Simulation summary

With r²SCAN+rVV10, we obtain for Al2 Mo1 Os3 [P-3m1] a cell volume per atom of 14.0 A^3/atom.

Calculations on Au4 Ti1 Zr2 [I4/mmm] with r2SCAN yield a cell volume per atom of 18.6 A^3/atom.

Calculations on In2 Se3 [R-3m] with HSE06+D3 yield a cell volume per atom of 24.1 A^3/atom. As measured, it has a volume of 27.85 Å³/atom (diffraction).

With r2SCAN, we obtain for Au3InO6 [C2/m] a cell volume per atom of 13.8 A^3/atom.